ordered ZrSe0.5S0.5 (Imma)
functional: AM05
ΔHf: -1.43 eV/atom

Mg4P6Sb12S (I-43m)
functional: HSE06
ΔHf: 0.15 eV/atom

Sc2SSe2 (Immm)
functional: mBEEF
ΔHf: -1.92 eV/atom

GaInBP3 (P3m1)
functional: PBEsol
ΔHf: -0.02 eV/atom

lithium indium disulfide (P3m1)
functional: PBEsol
ΔHf: -0.92 eV/atom

VZr5C6 (P-3m1)
functional: PBEsol
ΔHf: -0.81 eV/atom

Ti2HfN (Cmmm)
functional: PBEsol
ΔHf: -1.13 eV/atom

Al2AgCuSe4 (I-4)
functional: PBEsol
ΔHf: -0.58 eV/atom

SnCdSSe (P-6m2)
functional: PBEsol
ΔHf: -0.44 eV/atom

AlGaNP (R3m)
functional: r2SCAN
ΔHf: -0.52 eV/atom

EuAl2GaSi (I4mm)
functional: HSE06
ΔHf: -0.36 eV/atom

ordered Hf0.25Zr0.75Pd2 (Immm)
functional: r2SCAN+SOC
ΔHf: -0.80 eV/atom

Ti3S5Se (P3m1)
functional: LDA
remark: doubtful: it includes the strain energy of another functional's geometry
ΔHf: -1.25 eV/atom

Zn3Hg4CdTe8 (R3m)
functional: PBEsol
ΔHf: -0.25 eV/atom

ZnPtCoZr (F-43m)
functional: r2SCAN
ΔHf: -0.62 eV/atom

tin(IV) oxide (Pnma)
functional: HSE06
ΔHf: -1.50 eV/atom
measured: SnO2 (cassiterite, P42/mnm): formation enthalpy -580.8 kJ/mol, or -2.007 eV/atom (298 K)

Mg2Ca2SeS3 (Amm2)
functional: PBEsol
ΔHf: -1.70 eV/atom

ordered BaAs1.25P1.75 (P1)
functional: LDA
remark: doubtful: it includes the strain energy of another functional's geometry
ΔHf: -0.64 eV/atom

TaMg2N3 (Cmc21)
functional: PBEsol
ΔHf: -1.12 eV/atom

Cd2Rb2SSe2 (C2/m)
functional: optB88-vdW
ΔHf: -1.06 eV/atom

InIrMn2 (F-43m)
functional: AM05
remark: not the ground state
ΔHf: 0.14 eV/atom

W2TiSb (P42/mmc)
functional: r2SCAN+D3(BJ)
ΔHf: 0.00 eV/atom

AlCo2Sc2 (Immm)
functional: PBEsol
ΔHf: -0.48 eV/atom

Ta2CB (P-6m2)
functional: r2SCAN+D3(BJ)
ΔHf: -0.43 eV/atom

ordered MoSi0.5Ge0.5 (Pmmm)
functional: BEEF-vdW
ΔHf: 0.12 eV/atom

Ti6ZnSi (Pm-3)
functional: r2SCAN
ΔHf: -0.30 eV/atom

Ga4ZnAs4S (R3m)
functional: r2SCAN+rVV10
ΔHf: -0.53 eV/atom

Hf4SnC2Se (P-6m2)
functional: MACE-MPA-0 (machine-learned potential)
ΔHf: -1.00 eV/atom

In6AsSb5 (P3m1)
functional: PBEsol+SOC
remark: doubtful: it includes the strain energy of another functional's geometry
ΔHf: -0.08 eV/atom

NiRh2Hf (P4/mmm)
functional: SCAN
remark: doubtful: it includes the strain energy of another functional's geometry
ΔHf: -0.73 eV/atom

Ga3InSbAs3 (Pm)
functional: PET-OMat-S (machine-learned potential)
ΔHf: -0.21 eV/atom

GaZr2 (I4/mmm)
functional: rSCAN
remark: doubtful: it includes the strain energy of another functional's geometry
ΔHf: -0.40 eV/atom
measured: GaZr2 (I4/mcm): formation enthalpy -160 kJ/mol (give or take 0.022, by direct synthesis calorimetry)